We ran PBEsol+SOC on tetragonal ordered LaMg0.5Cd0.5 (P4/mmm) and found that its density of states within about 0.2 eV of the Fermi level is 1.167 states/eV per atom and its mean Fermi velocity is 2.723 10⁵ m/s. We ran HSE06 on orthorhombic In4NAs3 (Pmm2) and found that its computed band gap is 0.0 eV. When orthorhombic intermetallic Nb6Cd3Ag (Amm2) is calculated with LDA, the density of states within about 0.4 eV of the Fermi level is 0.664 states/eV per atom. When hexagonal CsLuO2 (cesium lutetium oxide) (P6_3/mmc) is calculated with r2SCAN, the static dielectric constant is 17. We ran DD-r2SCANH on CdAl2S4 (I-4) (on the lattice of CdAl2Se4) and found that its computed smallest direct gap is 4.323 eV. In the lab, unstrained CdAl2S4 (I-4) shows a band gap of 3.82 eV (single crystal, 295 K, transmittance and reflectance). When cubic intermetallic PdIn (Pm-3m) (uniaxial strain ε = -1.6% along [110]) is calculated with HSE06, the computed band gap is 0.0 eV. In the lab, unstrained PdIn (B2, Pm-3m) shows a band gap of 0 eV (a metal, no gap). We ran HSE06 on orthorhombic BaZnO2 (barium zinc oxide) (Cmcm) (+2% (010) biaxial strain) and found that its computed smallest direct gap is 3.767 eV, its energy relative to the unstrained cell is 6.535 meV/atom and its mean in-plane stress, positive in tension is 3.323 GPa. When tetragonal intermetallic RuIrAu2 (I-4m2) is calculated with HSE06 (remark: without LO-TO splitting), the highest zone-center phonon frequency is 197 cm-1. We ran PBEsol on HSE06 bands with spin–orbit coupling on half-Heusler LiZnAs (at 4.5 gigapascals) and found that its electron mobility at 300 K (mean over directions) is 298.1 cm²/(V s) and its hole mobility at 300 K (mean over directions) is 283.4 cm²/(V s). Experimentally, LiZnAs (F-43m) has a hole mobility of 30 cm²/(V s) (1e+17 carriers per cm³, 295 K, Hall mobility, Hall effect). Experimentally, LiZnAs (F-43m) at ambient pressure has an electron mobility of 4.8 cm²/(V s). We ran PBEsol on Na3Ba2CaP2Bi (Amm2) and found that its volume is 28 Å³/atom. We ran PBEsol on SrPdP (I41md) (-1.5% uniaxial strain along [100]) and found that its volume is 21 Å³/atom. We ran LDA on cubic intermetallic LaPt4Pd (F-43m) and found that its formation energy is -0.6 eV/atom. We ran r2SCAN on W8Hg (I4/mmm) (+1.2% uniaxial strain along [001]) and found that its lowest optical phonon at the zone centre (negative if imaginary) is 61.20 cm⁻¹. We ran HSE06 on Ba2AgCu (P4/mmm) and found that its computed band gap is 0.0 eV. We ran LDA on tetragonal intermetallic Zr2Sn (I4/mcm) and found that its volume is 22 Å³/atom. When rhombohedral Cd2Zn5O7 (cadmium zinc oxide) (R3m) (with the lattice vectors of Mg2Zn5O7) is calculated with HISS, the computed smallest direct gap is 1.917 eV. When monoclinic VP4 (vanadium phosphide) (C2/c) (-1.6% (100) biaxial strain) is calculated with MS1, the computed band gap is 0.0 eV. When Sc2BiAs (R-3m) is calculated with HSE06, the density of states within about 0.2 eV of the Fermi level is 0.142 states/eV per atom. When orthorhombic intermetallic AgCu2Pt (Ama2) is calculated with MS-B86bl, the computed band gap is 0.0 eV. We ran SevenNet-0+D3(BJ) (machine-learned potential) on antifluorite Mg2C (+3% equibiaxial strain in (001), other strain components zero) (remark: without LO-TO splitting) and found that its highest zone-center phonon frequency is 465 cm-1. We ran r2SCAN on tetragonal CsNaCdTe2 (cesium sodium cadmium telluride) (I-4m2) and found that its mean lattice thermal conductivity at 300 K is 0.847 W/(m K), its lattice thermal conductivity across the c axis at 300 K is 1.042 W/(m K), its lattice thermal conductivity along the c axis at 300 K is 0.456 W/(m K) and its mean lattice thermal conductivity at 300 K with a single isotope of each element is 0.850 W/(m K). We ran optPBE-vdW on hexagonal intermetallic ScAuSn (P6_3mc) and found that its volume is 22 Å³/atom. When ScAuSn (F-43m) is measured, the volume is 22.04 Å³/atom (diffraction). When rhombohedral BiAlSe3 (bismuth aluminum selenide) (R3m) is calculated with rVV10, the computed smallest direct gap is 0.732 eV. When triclinic NICl (P-1) is calculated with HSE06+D3(BJ), the computed band gap is 2.4 eV. When tetragonal Cs2TlVSe4 (cesium thallium vanadium selenide) (I-42m) (at 0.5 gigapascals) is calculated with PBEsol, the static dielectric constant is 12. We ran PET-MAD-S 1.6 (machine-learned potential) on tetragonal intermetallic RuPtCuAl3 (I4/mmm) (remark: doubtful: the cell and its end members may not have kept one structure) and found that its energy of mixing from Ru2CuAl3 and Pt2CuAl3 in the P4/mmm structure is -27.62 meV/atom. We ran HSE06 on orthorhombic Cs2PdS2 (cesium palladium sulfide) (Immm) and found that its computed band gap is 2.3 eV. When monoclinic ZnBr3 (zinc bromide) (C2) (with the lattice vectors of HgBr3) is calculated with PBEsol, the computed smallest direct gap is 2.440 eV. We ran PBEsol+D3(BJ) on Ca2Al2Se5 (P-3m1) and found that its lowest optical phonon at the zone centre (negative if imaginary) is 34.14 cm⁻¹. When rhombohedral KAuF6 (potassium gold fluoride) (R-3m) is calculated with HSE06, the formation energy is -1.5 eV/atom. When monoclinic Ag2P2O7 (C2/m) is calculated with MACE-MPA-0 (machine-learned potential), the lowest optical phonon at the zone centre (negative if imaginary) is 19.03 cm⁻¹. We ran HSE12 on K2AgI2Br (Immm) and found that its computed smallest direct gap is 3.800 eV.